{"compound": "Hf3Nb2C3N2", "space_group": "I4/mmm", "system": "(110) surface, 9.0 Å film", "method": "HSE06 hybrid DFT", "calculated band gap [eV]": 0.00}
{"compound": "NbW3Se7Te", "space_group": "P3m1", "system": "neutral W vacancy (site 2 of 3), 48-atom cell, from the pure elements", "method": "r2SCAN meta-GGA", "remark": "doubtful: it includes the strain energy of another functional's geometry", "formation energy [eV]": 3.08}
{"compound": "AlNbO4", "space_group": "I41md", "method": "DFT-LDA", "electron effective mass [m_e]": 1.53}
{"compound": "fluorite-type PtSn2", "system": "Au-on-Pt substitution (AuPt), 1 in 8", "method": "HSE06 hybrid DFT", "density of electronic states g(E) within roughly 0.4 eV on either side of the Fermi level [states/eV per atom]": 0.309}
{"compound": "AgCuAl2Te4", "space_group": "I-42m", "method": "WC", "harmonic average of the effective mass of holes over crystal directions [m_e]": 0.199}
{"compound": "BaMgAg", "system": "(001) film, about 9 Å thick (on the ordered crystal's own axes), with Ca for the outermost Ba", "method": "HSE06 hybrid DFT", "density of electronic states g(E) within roughly 0.2 eV on either side of the Fermi level [states/eV per atom]": 0.538}
{"compound": "TiVMoCo", "space_group": "P4mm", "system": "Cu substituting for Co, 1 in 8", "method": "DFT (PBEsol)", "density of electronic states g(E) within roughly 0.4 eV on either side of the Fermi level [states/eV per atom]": 0.987}
{"compound": "CoCu2", "space_group": "I4/mmm", "system": "(001) surface, 5.5 Å film", "method": "DFT (PBEsol)", "work function φ [eV]": 4.82}
{"compound": "Rh4Ni5", "space_group": "I4/mmm", "system": "(100) slab, 7.7 Å film", "method": "r2SCAN meta-GGA", "average distance from each atom to its closest neighbor [angstrom]": 2.468, "z_max − z_min of the slab's atomic positions [angstrom]": 6.409, "shortest interatomic contact [angstrom]": 2.361}
{"compound": "GeSe", "space_group": "R-3m", "measured": "GeSe (Pnma): formation enthalpy -50.3 kJ/mol (298.15 K)", "method": "r²SCAN+rVV10", "enthalpy of formation [eV per atom]": -0.24}
{"compound": "HfTaCN", "space_group": "R-3m", "system": "(11-20) slab, 6.3 Å film", "method": "HISS", "density of electronic states g(E) within roughly 0.2 eV on either side of the Fermi level [states/eV per atom]": 0.338}
{"compound": "Ba2Cd", "space_group": "I4/mmm", "measured": "volume 46.23 Å³/atom (diffraction)", "method": "PBEsol+SOC", "V/N [Å³/atom]": 43.6}
{"compound": "Pt4CuAl7", "space_group": "R3m", "system": "neutral O in an interstitial position (O_i), 48-atom cell, from the pure elements", "method": "r2SCAN meta-GGA", "formation energy [eV]": -1.67}
{"compound": "K2MnHgCl6", "space_group": "P-1", "system": "(110) slab, 3.6 Å film", "method": "HSE06 hybrid DFT", "remark": "not the ground state", "average distance from each atom to its closest neighbor [angstrom]": 2.521, "z_max − z_min of the slab's atomic positions [angstrom]": 2.347, "shortest interatomic contact [angstrom]": 2.317}
{"compound": "Pt3Ag", "space_group": "R-3m", "system": "(11-20) surface, 8.3 Å film", "method": "r2SCAN meta-GGA", "calculated band gap [eV]": 0.00}
{"compound": "Sc2MnS4", "space_group": "I4_1/amd", "system": "Y-on-Sc substitution (YSc), 1 in 8", "method": "DFT (PBEsol)", "remark": "not the ground state", "lattice parameter a [angstrom]": 7.438, "unit cell dimension c [angstrom]": 10.50, "average bond length at the dopant site (6 nearest neighbors) [angstrom]": 2.684, "relative variation of the volume per atom [%]": 1.654}
{"compound": "Fe2Co2Pd", "system": "film with its surfaces parallel to the (101) planes, about 11 Å thick (on the ordered crystal's own axes), with Ir for the outermost Co", "method": "DFT-LDA", "net magnetization [μ_B/atom]": 1.69}
{"compound": "NpN", "space_group": "Fm-3m", "system": "Y-on-Np substitution (YNp), 1 in 16", "method": "DFT (PBEsol)", "density of electronic states g(E) within roughly 0.4 eV on either side of the Fermi level [states/eV per atom]": 1.939, "spin polarization near the Fermi level [%]": 67.65, "total spin moment per cell [μ_B]": 42.14, "maximum local spin moment [μ_B]": 2.387}
{"compound": "scheelite SrWO4", "space_group": "I4_1/a", "system": "Hf-on-W substitution (HfW), 12.5% Hf", "method": "HSE06 hybrid DFT", "calculated maximum gap around the Fermi energy [eV]": 4.246, "calculated HOMO-LUMO gap [eV]": 0.000, "total spin moment per cell [μ_B]": 2, "maximum local spin moment [μ_B]": 0.438}
{"compound": "BaZnP", "space_group": "C2/m", "system": "(100) surface, 11.4 Å film", "method": "HSEsol+SOC", "remark": "doubtful: this k-mesh is coarse for a metal", "E_vac − E_CBM [eV]": 2.82}
{"compound": "Zr6N2O", "space_group": "Pnnm", "system": "(001) slab, 14.6 Å film", "method": "HSE06 hybrid DFT", "calculated band gap [eV]": 0.00}
{"compound": "Ir3PtGa4", "space_group": "P4/mmm", "system": "(110) slab, 4.1 Å film", "method": "DFT (PBEsol)", "remark": "doubtful", "density of electronic states g(E) within roughly 0.2 eV on either side of the Fermi level [states/eV per atom]": 0.726}
{"compound": "Ir3Ge", "space_group": "I4/mcm", "system": "(101) slab, 8.8 Å film", "method": "optB86b-vdW", "work function φ [eV]": 5.17}
{"compound": "CdHg2STe2", "space_group": "Imm2", "system": "Au-on-Hg substitution (AuHg) (next to 4 Te), 1 in 10", "method": "r²SCAN+SOC", "remark": "doubtful: it includes the strain energy of another functional's geometry", "substitution energy [eV]": 0.82}
{"compound": "Rb2PoBr6", "space_group": "Fm-3m", "system": "(111) slab, 6.2 Å film", "method": "HSE06 hybrid DFT", "IP [eV]": 7.00}
{"compound": "MoN2", "space_group": "P-6m2", "method": "r2SCAN meta-GGA", "V/N [Å³/atom]": 9.4}
{"compound": "orthorhombic perovskite YScO3", "system": "Nb-on-Y substitution (NbY), 12.5% Nb", "measured": "YScO3 (phase not stated): band gap 5.8 eV (film, co-sputtered on Ge)", "method": "HSE06 hybrid DFT", "calculated maximum gap around the Fermi energy [eV]": 3.333, "calculated HOMO-LUMO gap [eV]": 2.233, "total spin moment per cell [μ_B]": 2, "maximum local spin moment [μ_B]": 1.204}
{"compound": "NbPd14Al", "space_group": "P4/mmm", "method": "DFT (PBEsol)", "density of electronic states g(E) within roughly 0.4 eV on either side of the Fermi level [states/eV per atom]": 0.989}
{"compound": "ZrAuGa", "space_group": "Pnma", "system": "(110) slab, 6.9 Å film", "method": "DFT (PBEsol)", "density of electronic states g(E) within roughly 0.2 eV on either side of the Fermi level [states/eV per atom]": 0.642}
{"compound": "MnHfF6", "space_group": "R-3", "method": "DFT (PBEsol)", "lowest zone-centre optic mode frequency (negative when imaginary) [1/cm]": 17.47}
{"compound": "HfPd9Sn2", "space_group": "P4/mmm", "system": "As substituting for Sn, 1 in 4", "method": "WC", "remark": "doubtful: it includes the strain energy of another functional's geometry", "substitution energy [eV]": 1.40}
{"compound": "Zr8MoWGe6", "space_group": "I-42m", "method": "r²SCAN+rVV10", "enthalpy of formation [eV per atom]": -0.77}